Simulation summary

formula	space group	system	method	remark	result	measured
Rb2AuAgSe2	C2/m	-	BEEF-vdW	-	cell volume per atom 38.9 Å^3/atom	-
CsCaBr2Cl	Cmmm	-	GW (G₀W₀@r²SCAN)	-	computed energy gap 7.36 eV	-
WO3	Pm-3m	+2.4% biaxial strain in the (111) plane	DFT-r2SCAN	-	cell volume per atom 13.9 Å^3/atom	unstrained WO3 (P21/c): volume = 13.22 Å³/atom (diffraction)
Al4AsSb3	P-4m2	uniaxial strain ε = -1% along [100]	DFT (LDA)	-	cell volume per atom 26.9 Å^3/atom	-
Cr2Tl	I4/mmm	-	DFT-PBEsol	-	density 11.67 g/cc; mean NN distance 2.537 angstrom; a-axis lattice constant 3.033 angstrom; unit-cell parameter c 9.544 angstrom; ⟨d⟩ from the Tl site to its 14 NNs 2.906 angstrom	-
Sc2TiS4	Cmmm	-	MACE-MPA-0 (machine-learned potential)	-	cell volume per atom 19.1 Å^3/atom	-
TaTi3Mo4	Pmmm	-	DFT-r2SCAN	without LO-TO splitting	maximum zone-center phonon frequency (no LO-TO splitting) 252 cm-1	-
SnSi5	I-4m2	+2.4% uniaxial strain along [110]	DFT-r2SCAN	-	computed direct band gap 0.343 eV	-
1T-VSe2	-	uniaxial strain ε = +2% along [0001]	r²SCAN+D3(BJ)	-	cell volume per atom 20.6 Å^3/atom	-
Mo4AuC2As	P-6m2	-	DFT (LDA)	-	density of electronic states g(E) within roughly 0.2 eV on either side of the Fermi level 0.612 states/eV per atom	-
Mn2GeSe4	Cmmm	on the lattice of Mn2SnSe4	HISS	-	largest local magnetic moment (spin contribution) 4.640 μB	-
InAl4P5	Imm2	-	GW (G₀W₀@r²SCAN)	-	computed direct band gap 2.208 eV	-
B8 BaO	-	initial structure: P63/mmc	DFT-PBEsol	-	arithmetic mean of the Voigt and Reuss shear moduli 30.11 GPa; aggregate Young's modulus Y (VRH) 79.86 GPa; energy relative to the rock-salt phase 3.00 meV per atom; ν_VRH 0.326; polycrystalline longitudinal sound velocity 4.267 km s⁻¹	BaO (rock salt, Fm-3m): shear modulus = 36.7 GPa (280 K, adiabatic, Hill average of single-crystal constants, ultrasonic pulse), Poisson's ratio = 0.256 (single crystal, 298 K, Hill average from single-crystal constants, ultrasonic pulse), longitudinal speed of sound = 4.523 km/s (298 K, adiabatic, Hill average of single-crystal constants, ultrasonic pulse)
hcp Cu	P63/mmc	-	DFT-HSE06	-	density of electronic states g(E) within roughly 0.2 eV on either side of the Fermi level 0.247 states/eV per atom; average Fermi velocity 13.01 10⁵ m/s	-
Hf3VCN3	Pmmm	fixed Hf3TiCN3 cell	DFT (LDA)	doubtful	net magnetic moment μ 0.17 μ_B/atom	-
In2Al2N3As	Pmm2	-	DFT-r2SCAN	-	density 5.421 g/cc; mean NN distance 2.060 angstrom; a-axis lattice constant 3.419 angstrom; cell parameter along the b axis 3.585 angstrom; unit-cell parameter c 10.01 angstrom; ⟨d⟩ from the As site to its 4 NNs 2.463 angstrom	-
SrCaAu2	Amm2	-	vdW-DF-cx	doubtful: it includes the strain energy of another functional's geometry	E_f -0.76 eV/atom	-
Sr2Y2CuAgSe6	Amm2	-	MACE-MPA-0 (machine-learned potential)	-	E_f -1.54 eV/atom	-
Al2B3P4N	R3m	-	optB88-vdW	-	density of electronic states g(E) within roughly 0.2 eV on either side of the Fermi level 0.065 states/eV per atom	-
ScYN2	P-3m1	-	PET-OMAD-S (machine-learned potential)	-	cell volume per atom 12.7 Å^3/atom	-
In5AlN6	P-4m2	-	DFT-r2SCAN	-	cell volume per atom 14.6 Å^3/atom	-
TaNiGa	P-6m2	-	DFT-PBEsol	-	bulk elastic modulus 201 GPa	-
TaIr5	C2/m	-	MACE-MPA-0 (machine-learned potential)	-	cell volume per atom 14.9 Å^3/atom	-
MnZnSi	I4/mmm	-	DFT-PBEsol	doubtful: the cell is unstable against strain in DFT	elastic stiffness coefficient c11 196.9 GPa; elastic stiffness coefficient c12 150.2 GPa; elastic stiffness coefficient c13 62.44 GPa; elastic stiffness coefficient c33 206.5 GPa; elastic stiffness coefficient c44 -90.01 GPa	-